Computed values

Formula & Symmetry & System & Method & Remark & Result & observed \\
\hline
KWSe2 & No. 2 & - & r²SCAN & - & volume 22.4 A^3/atom & - \\
CrSeBr & No. 131 & - & r2SCAN+rVV10 & - & theoretical density 5.09 g cm⁻³; ΔE vs. competing phases 16 meV/atom; energy of cohesion 3.57 eV atom⁻¹ & - \\
Hf2ZrGeO8 & No. 121 & - & r²SCAN & - & theoretical density 8.25 g cm⁻³; ΔE vs. competing phases 11 meV/atom; energy of cohesion 7.04 eV atom⁻¹ & - \\
LaMg4Cu & No. 189 & - & r²SCAN & - & volume 23.3 A^3/atom & - \\
La2CCl2 & No. 166 & - & r2SCAN+D4 & - & magnetization M 0.00 μB per atom & - \\
monoclinic NdNbO4 & - & - & r²SCAN & without LO-TO splitting & highest phonon wavenumber at q = 0 (without LO–TO splitting) 810 cm⁻¹ & - \\
Hf2Ga & No. 140 & - & GGA-PBEsol & - & ρ(300 K) 32.8 μΩ·cm & - \\
Zr2PH2 & No. 164 & - & linear response in PBEsol & - & electron-phonon mass enhancement parameter λ 0.36 & - \\
LaPdP & No. 194 & - & optB86b-vdW & - & calculated band gap 0.00 eV & - \\
BiInO4 & No. 65 & temperature: 300 & Boltzmann equation in PET-MAD, on a structure that the potential relaxed and DFT didn't & - & mean LTC at room temperature (phonon Boltzmann equation, machine-learned force field) 18.71 W/(m K); lattice thermal conductivity along the most conductive direction at room temperature from the Boltzmann transport equation with a machine-learned potential 26.01 W/(m K); lattice thermal conductivity along the least conductive direction at room temperature (BTE, machine-learned potential) 11.78 W/(m K); lattice thermal conductivity anisotropy ratio κ_max/κ_min at room temperature (BTE, machine-learned potential) 2.21; κ_L,avg (300 K, isotopically pure, BTE, MLIP) 18.74 W/(m K); average phonon broadening relative to mode frequency at room temperature from the BTE with a machine-learning force field 1.2 % & - \\
Sb2O3 & No. 56 & - & r2SCAN+rVV10 & - & theoretical density 5.94 g cm⁻³; ΔE vs. competing phases -35 meV/atom; energy of cohesion 4.28 eV atom⁻¹ & density = 5.67 g/cm³ (orthorhombic (valentinite), 298 K); Sb2O3 (phase not stated): cohesive energy = 4.14 eV per atom (heats of formation) \\
CaBe2N2 & No. 140 & - & a fit to the RPA's screening (on r2SCAN's bands) & - & range-separation parameter μ 1.38 Å⁻¹ & - \\
Rh2InSn2 & No. 164 & - & r²SCAN & - & solar absorptance of a flat surface 48 %; plasmonic quality factor −ε_1/ε_2 at 532 nm 0.00; power reflection coefficient at 532 nm 50 %; light transmittance τ_v of a layer of thickness 10 nm under daylight illumination 25 % & - \\
YZn4Al4P8 & No. 164 & - & PBEsol, quasi-harmonic to first order & - & orientationally averaged linear TEC α at room temperature (GGA-PBEsol) 6.0 10⁻⁶/K; average linear thermal expansion coefficient from 300 to 1000 K calculated with PBEsol 7.0 10⁻⁶/K; thermodynamic Gruneisen parameter γ_th from PBEsol at room temperature 0.80; α_V B_T (300 K, PBEsol) 1.47 MPa/K & - \\
ScCu2Si2 & I4/mmm & - & r2SCAN+rVV10 & - & minimum plasma frequency over all directions 4.20 eV; maximum directional plasma frequency ω_p,max 4.74 eV; rms Fermi velocity 7.60 10⁵ m/s; ρλ product 18.4 10⁻¹⁶ Ω m²; (ρλ)_min (best transport axis) 18.3 10⁻¹⁶ Ω m²; ρ × λ (worst-case axis) 18.6 10⁻¹⁶ Ω m² & - \\
Sc2NF2 & No. 164 & wavelength: 633, thickness: 10 & PBE, from the optical spectrum & - & ħω_p (Drude) 3.73 eV & - \\
NbS2Cl2 & No. 12 & - & vdW-DF3-opt2 & - & volume 21.3 A^3/atom & volume = 21.75 Å³/atom (diffraction) \\
Ti2Cu2SiP & No. 26 & - & GGA-PBEsol & - & ω_log 25.6 meV; λ⟨ω²⟩ 242 meV² & - \\
Sr2In & No. 62 & - & r2SCAN, for the best-conducting or the mean polarisation & above a zero of ε1 at 0.93 eV that is too damped to count & energy of the first plasmon for the polarisation of highest conductivity or averaged over polarisations 9.78 eV & - \\
Ba2Nb2O5 & No. 123 & - & r²SCAN & - & formation energy from the elements -2.79 eV atom⁻¹ & - \\
NaAlSe2 & No. 33 & - & r²SCAN & - & formation energy from the elements -1.22 eV atom⁻¹ & - \\
Cs2LiInF6 & No. 225 & - & r2SCAN, of the electrons alone, at long wavelengths & - & refractive index n 1.540; linear birefringence 0.000 & - \\
TiNbMoB2 & Pmc21 & - & r²SCAN & - & phonon contribution to the resistivity at room temperature along the best-conducting axis 6.52 μΩ·cm; ratio of the largest to the smallest principal resistivity 2.52; electrical resistivity due to phonon scattering at 77 K, calculated with Ziman's formula and the r2SCAN functional 0.61 μΩ·cm; temperature coefficient of resistivity (TCR) due to electron-phonon scattering at room temperature, calculated with r2SCAN 0.45 % per K; Drude relaxation time at room temperature (r2SCAN) 28.7 fs; r2SCAN plasma frequency 4.01 eV & - \\
V5BeB3P3 & No. 156 & - & phonons alone in r2SCAN, at 300 K & - & r2SCAN electron mean free path at room temperature 7.8 nm & - \\
Li2AuVS4 & P-42m & temperature: 300 & GGA-PBEsol & - & largest eigenvalue of the κ_l tensor at room temperature (Peierls–Boltzmann equation, DFT-PBEsol) 4.05 W/(m K); κ_L along the lowest-κ_L direction (PBEsol, 300 K) 1.40 W/(m K); PBEsol ratio of κ_ph along the most conductive direction to κ_ph along the least conductive at room temperature 2.9; average κ_L at room temperature without isotope scattering (PBEsol, phonon BTE) 2.29 W/(m K); phonon ⟨Γ/ω⟩ at room temperature (PBEsol, BTE) 5.7 %; PBEsol BTE phonon MFP at 50% thermal conductivity accumulation at room temperature 39.4 nm & - \\
LiGdCoH6 & No. 216 & - & r²SCAN & - & volume 8.3 A^3/atom & - \\
CaNH & R3m & - & GGA-PBEsol & - & magnetization M 0.00 μB per atom & - \\
K3Sc(BO3)2 & No. 164 & - & r²SCAN & - & high-frequency dielectric constant 2.78; minimum optical vibrational frequency 105 cm⁻¹; frequency of the highest optical mode at the Γ point (LO–TO splitting included) 1339 cm⁻¹; polar coupling factor 1/ε(∞) − 1/ε(0) 0.236 & - \\
LiBH4 & I-4 & - & r2SCAN+rVV10 & - & calculated band gap 6.33 eV & - \\
KSn2Cl5 & I4/mcm & - & r2SCAN+rVV10 & - & maximum zone-center phonon frequency without the nonanalytic correction 254 cm⁻¹; differential Raman cross-section per unit volume of the most intense peak between 120 and 400 cm⁻¹ 580.4 10⁻⁹ per cm and steradian; total Raman dS/dΩ (non-LO modes, 120–400 cm⁻¹) 1167.2 10⁻⁹ per cm and steradian; fraction of the full spectrum's integrated Raman intensity due to the strongest line from 120 to 400 cm⁻¹ 36 % & - \\
Tl2Ac2SnTe5 & Cm & - & r2SCAN, of the electrons alone, at long wavelengths & - & linear birefringence 0.091; refractive index n 3.132 & - \\
2H-CuInO2 & P63/mmc & - & HSE & - & calculated band gap 1.68 eV & - \\